Computed values

* zinc-blende BP in F-43m, neutral P-on-B antisite, 32-atom cell, B-rich: PBE+D3(BJ) (remark: doubtful: it includes the strain energy of another functional's geometry) formation energy 4.43 eV
* Li2AgAl in F-43m, cubic: PET-OMat-S (machine-learned potential) formation energy -0.26 eV per atom
* zinc-blende magnesium monoxide: HSE06@PBE computed smallest direct gap 5.073 eV [observed: MgO (rocksalt, Fm-3m): band gap 7.5 eV (direct)]
* 2H-SnS2 in P-3m1: DFT-PBE (remark: doubtful: it includes the strain energy of another functional's geometry) formation energy -0.35 eV per atom [observed: formation enthalpy -153.6 kJ/mol (298 K)]
* lonsdaleite elemental silicon (10-10) surface, slab thickness 6.6 Å, H-passivated: BLYP (remark: doubtful: it includes the strain energy of another functional's geometry) surface energy relative to the bulk and H2 molecules 0.007 J/m²
* CoAgCu3 (010) surface in Imm2, orthorhombic, 5.5 Å thick layer: DFT-PBE spin polarisation near the Fermi level -61.31 %, largest spin moment on one atom 1.935 μB
* HgI2-type zinc(II) chloride, free-standing 2D crystal, layer count 1: vdW-DF-cx electron affinity 3.26 eV
* PdTaNbS6 in Cm, monoclinic, Ta_i^0 defect, 27 atoms per supercell, pure elements as reference: PBE+D3(BJ) formation energy -0.69 eV
* Ge2Si in Imma: DFT-PBEsol volume 21.9 Å³ per atom
* SrSnP, (100) thin film, ≈9-Å-thick layer with the outermost Sn substituted by Sb, indices in the ordered crystal's lattice basis: DFT-PBEsol mean distance to the nearest neighbour 2.637 Å, height between the outermost atoms 6.499 Å, distance from a replaced site to the nearest atom of the rest of the film 2.423 Å
* α-cristobalite silicon(IV) oxide in P41212, tetragonal: rigid-ion Morse (force field) elastic constant C44 69.62 GPa [observed: C44 67.2 GPa (Brillouin scattering)]
* Ta2Se5 in Pmmn, orthorhombic: PBE+D3(BJ) formation energy -0.33 eV per atom
* ZrScBC2 in Cmcm, orthorhombic: DFT-PBEsol density of states within about 0.4 eV of the Fermi level 0.220 states/eV per atom, energy of mixing from Sc2BC2 and Zr2BC2 in the I4/mmm structure -29.05 meV/atom
* corundum-type gallium sesquioxide: DFT-PBEsol static dielectric constant 15.0 [observed: Ga2O3 (alpha, corundum, R-3c): static permittivity 18.01 (film, along c, 300 K, infrared ellipsometry with LST relation)]
* hcp metallic silver (0001) surface, 4.7 Å thick layer: DFT-PBE work function 4.52 eV [observed: Ag (Fm-3m): work function 4.3 eV (bulk)]
* ZrSnS2Se2 in P2/m: DFT-PBEsol (remark: doubtful) density of states within about 0.2 eV of the Fermi level 0.179 states/eV per atom
* SrH2 (strontium dihydride) in Fm-3m, cubic, Sc_Sr defect, 1 in every 16 substituted: DFT-PBEsol computed widest gap near the Fermi level 0.245 eV, computed gap between filled and empty levels 0.000 eV
* Ge3Sn2SiN8 in C2: DFT (LDA) (remark: doubtful) hole mass (harmonic mean over directions) 1.465 m_e
* FeCoB2 (100) surface in Pmn21, orthorhombic, 9.0 Å thick layer: PET-OMat-S (machine-learned potential) surface energy 2.98 J/m²
* rock-salt lead monoselenide (001) surface in Fm-3m, cubic, 15.4 Å thick layer: DFT-PBE computed band gap 0.64 eV [observed: bulk PbSe (Fm-3m): band gap 0.28 eV (300 K)]
* GaAl2P3 (11-20) surface in P3m1, trigonal, 7.7 Å thick layer: DFT-PBEsol mean distance to the nearest neighbour 2.333 Å, distance between the film's outermost nuclei 6.222 Å, shortest distance between two atoms 2.319 Å
* L12 hafnium trialuminide (111) surface, 16.4 Å thick layer: DFT-PBE work function 4.35 eV
* BaZnO2 (barium zinc oxide) in P3121, trigonal: DFT-PBEsol formation energy -2.23 eV per atom
* rutile vanadium(IV) oxide (100) surface in P42/mnm, tetragonal, 11.3 Å thick layer: HSEsol net magnetic moment 0.33 μB per atom
* TaNbO5 in Pm, Mo substituting for Nb, 1 in 4: TPSS (remark: doubtful: the moment doesn't fit the electron count, so bands are partly filled on this k-mesh) net spin moment of the cell 0.778 μB, largest spin moment on one atom 0.616 μB
* CdInAlO4 (11-20) surface in R3m, rhombohedral, 5.0 Å thick layer: DFT-PBEsol electron affinity 4.70 eV
* SbBr3 (antimony(III) bromide) in C2/m, monoclinic, free-standing 2D crystal, layer count 1: PBEsol+D3(BJ) (remark: doubtful: it includes the strain energy of another functional's geometry) formation energy -0.79 eV per atom
* GaAlAsSb in Pmm2, Sn substituting for Sb, under -3% of biaxial strain in the (001) plane ({001} on the underlying tetragonal axes), 1 in 8: DFT (LDA) (remark: doubtful: it includes the strain energy of another functional's geometry) substitution energy 1.04 eV
* Ge3Si3N8 in Pm: DFT (LDA) volume 11.3 Å³ per atom
* Sr3Zr2RuO9 in P-3m1, trigonal: DFT (r2SCAN) density of states within about 0.4 eV of the Fermi level 0.178 states/eV per atom, spin polarisation near the Fermi level -99.75 %, shear modulus (Hill average) 78.33 GPa, Young's modulus (Hill average) 204.4 GPa, elastic constant C11 277.7 GPa, elastic constant C12 123.2 GPa
* ordered GeSe0.5Te0.5 in P21/m, monoclinic: r2SCAN+rVV10 mean spacing of the layers 5.713 Å
* ZrWAlC in P-6m2, neutral C vacancy, 32-atom cell, from the pure elements: DFT-PBEsol formation energy 2.18 eV